At the GFN1-xTB (tight binding) level, trigonal MoNbSSe3 in P3m1 shows a cell volume per atom of 18.2 A^3/atom.

According to DFT (PBEsol), In3AlN4 in Pm has a direction-averaged hole mass m_h (harmonic mean) of 0.162 m_0.

According to DFT (PBEsol), CaCdC2O6 in R-3 (+1% biaxial strain in the (10-10) plane) has a theoretical minimum vertical band gap of 4.279 eV.

At the DFT-LDA level, sulvanite Cu3NbTe4 in P-43m shows a ΔH_f of -0.26 eV atom⁻¹.

According to DFT (PBEsol), HfVTiN3 in P3m1 has an electronic density of states near the Fermi level (within about 0.2 eV) of 0.479 states/eV per atom.

According to DFT (PBE), tetragonal C2MoTa in P4/mmm has an elastic tensor component C13 of 135.7 GPa, an elastic tensor component C33 of 687.9 GPa, an elastic tensor component C44 of 166.7 GPa, a ν (Hill average) of 0.244, a polycrystalline longitudinal sound velocity of 7.226 km/s and an isotropic aggregate V_S of 4.207 km/s.

At the DFT (PBEsol) level, rhombohedral Hf2O8SiW in R3m shows a ΔH_f of -2.63 eV atom⁻¹.

At the PET-OMat-S (machine-learned potential) level, monoclinic AsGa3PSb in Cm shows a cell volume per atom of 24.7 A^3/atom.

At the DFT (PBEsol) level, a sheet of W2MoS5Se (-0.5% uniaxial strain along a shortest lattice vector) (remark: doubtful) shows an E_vac − E_VBM of 5.81 eV.

At the r2SCAN meta-GGA level, cubic LaAlO3 in Pm-3m shows a theoretical minimum vertical band gap of 4.137 eV. In the lab, LaAlO3 (R-3c) shows a band gap of 5.6 eV (single crystal, optical measurement).

At the MACE-MPA-0 (machine-learned potential) level, monoclinic Cu3Ni3Sn2 in Pm shows a K_0 of 135 GPa.

At the HSE06 hybrid DFT level, tetragonal lead(II) titanate (PbTiO3) in P4/mbm shows a theoretical minimum vertical band gap of 2.781 eV.

According to DFT (PBEsol), monoclinic O8Ti3Zr in P2 (under uniaxial strain of +1.6% in the [001] direction) has a cell volume per atom of 10.7 A^3/atom.

According to GLLB-SC, ferroelectric lithium metatantalate in R3c (biaxially strained by +3.6% in the (0001) plane) (remark: doubtful) has a direction-averaged hole mass m_h (harmonic mean) of 3.492 m_0.

At the MACE-MPA-0 (machine-learned potential) level, trigonal CuO2Zn in P3m1 shows a G_VRH of 25.03 GPa, an E_Hill of 70.49 GPa, an elastic tensor component C11 of 170.9 GPa, an elastic tensor component C12 of 123.9 GPa, an elastic tensor component C13 of 97.71 GPa and an elastic tensor component C33 of 172.4 GPa.

According to PET-MAD-S 1.6 (machine-learned potential), rhombohedral Br12Cs3In2Li2Rb in R3m has a ΔH_f of -1.74 eV atom⁻¹.

According to GLLB-SC, orthorhombic Ba2O6TiZr in Amm2 (biaxially strained by +3% in the (001) plane) has a theoretical minimum vertical band gap of 5.123 eV.

According to DFT (PBEsol), rhombohedral Nb2Si5Ta2W in R-3m has a density of 8.877 g cm⁻³, an average nearest-neighbor distance ⟨d_NN⟩ of 2.523 angstrom, a length of lattice vector a of 3.590 angstrom, a lattice parameter c of 43.84 angstrom and a ⟨d⟩ from the Si site to its 6 NNs of 2.536 angstrom.

According to DFT (PBE), monoclinic GeO4Si in Cm (biaxially strained by -2% in the (100) plane) has a cell volume per atom of 18.7 A^3/atom.

At the DFT-LDA level, trigonal tin dibromide (SnBr2) in P-3m1 shows a G_VRH of 9.47 GPa, an E_Hill of 24.66 GPa, an elastic tensor component C11 of 39.61 GPa, an elastic tensor component C12 of 13.86 GPa and an elastic tensor component C13 of 14.90 GPa.

At the DFT (PBEsol) level, orthorhombic Br3Cs2F3Pb2 in Pmm2 shows a cell volume per atom of 31.3 A^3/atom.

At the DFT (PBE) level, tetragonal O5Ti4 in I4/m shows an electronic density of states near the Fermi level (within about 0.2 eV) of 0.448 states/eV per atom.

According to SevenNet-0 (machine-learned potential), monoclinic AlN7Y6 in C2/m has a cell volume per atom of 14.0 A^3/atom.

At the HSE06 hybrid DFT level, orthorhombic HfO4Sn in Pmc2_1 shows a theoretical minimum vertical band gap of 4.424 eV.

According to DFT (PBE), tetragonal Ga2GeTe4 in I-4m2 (at 4 gigapascals) (remark: doubtful) has an electronic density of states near the Fermi level (within about 0.2 eV) of 0.462 states/eV per atom.

According to HSE06 hybrid DFT, BiSbTe3 in R3m has a theoretical bandgap energy of 0.33 eV.

At the DFT (PBE) level, orthorhombic CO8Si3 in Cmmm shows a cell volume per atom of 7.8 A^3/atom.

According to SCAN, a sheet of Mo2S3Se (+1.5% uniaxial strain along a shortest lattice vector, other dimensions held) has a direction-averaged hole mass m_h (harmonic mean) of 2.418 m_0.

According to SevenNet-l3i5 (machine-learned potential), hexagonal C2VW in P-6m2 has a ΔH_f of -0.03 eV atom⁻¹.

At the DFT (PBEsol) level, Cu2SnGeO6 in R3 (at 4 GPa) shows a cell volume per atom of 10.3 A^3/atom.

According to CHGNet 0.3.0 (machine-learned potential), rhombohedral CN3Ta4 in R-3m (at 5 gigapascals) has a cell volume per atom of 10.8 A^3/atom.

According to r²SCAN+D3(BJ), rhombohedral GaInSe2 in R3m has a ΔH_f of -0.64 eV atom⁻¹.